First-principles data

tetragonal Ba2ZnN2 (space group I4/mmm) / r2SCAN meta-GGA / volume: 22.5 Å³ per atom [observed: volume = 22.51 Å³/atom (diffraction)]
monoclinic Ba2SrCaTe4 (space group P2/m) / N12 / volume: 38.1 Å³ per atom
monoclinic Si4H8N2S2 (space group C2/c), -3% biaxial strain in the (100) plane / rVV10 / volume: 13.2 Å³ per atom
tetragonal Ta2Pt2AlIn (space group P-4m2) / HSE06 hybrid DFT / volume: 19.1 Å³ per atom